| Crystal | Symmetry | System | Method | Result | measured |
|---|---|---|---|---|---|
| β-zirconium monosilicide | Cmcm | - | HSE06 | lowest zone-center optical phonon frequency (negative if imaginary) 161.4 cm^-1 | - |
| NiGeO3 | R-3 | - | r2SCAN | effective mass of electrons 1.65 mₑ | - |
| ordered Hf3Ta0.5Nb0.5Al2 | C2/m | - | rev-vdW-DF2 | theoretical band-gap energy 0.0 eV | - |
| SrMgSi4 | P6/mmm | - | PBEsol | bulk resistivity at room temperature 21 uOhm cm | - |
| MgTi2O5 | Cmcm | - | B3LYP | theoretical band-gap energy 4.8 eV | band gap = 3.6 eV (298 K) |
| ZrNbMoPd | F-43m | - | TM | theoretical band-gap energy 0.0 eV | - |
| GaB2N2P | P3m1 | - | LDA | E_form -0.4 eV per atom | - |
| Nb4ZnSiC2 | P-6m2 | - | PBEsol | elastic stiffness coefficient c33 257.9 GPa; elastic stiffness coefficient c44 130.7 GPa; Poisson's ratio (Voigt–Reuss–Hill average) 0.285; speed of sound (longitudinal, polycrystalline) 6.606 km s⁻¹; transverse acoustic velocity v_T in polycrystalline form 3.619 km s⁻¹; Debye temperature (elastic) 498.9 K | - |
| CaZrPd2 | P4/mmm | - | PBEsol+DMFT | theoretical band-gap energy 0.0 eV | - |
| Li3TaS4 | P-43m | - | HSE06 | theoretical band-gap energy 3.9 eV | - |
| ordered Ga0.4Al0.6N | R3m | -1.2% biaxial strain in the (0001) plane | evGW0@r2SCAN | theoretical band-gap energy 4.4 eV | Ga0.4Al0.6N (alloy, P63mc): band gap = 5.0 eV (film, 10 K, band-edge photoluminescence peak) |
| CdZn3S3Se | R3m | - | SevenNet-0 (machine-learned potential) | polycrystalline shear modulus in the Voigt-Reuss-Hill approximation 23.16 GPa; modulus of elasticity (Hill average) 61.76 GPa; elastic stiffness coefficient c11 97.27 GPa; elastic stiffness coefficient c12 44.79 GPa; elastic stiffness coefficient c13 40.73 GPa; elastic stiffness coefficient c33 109.8 GPa | - |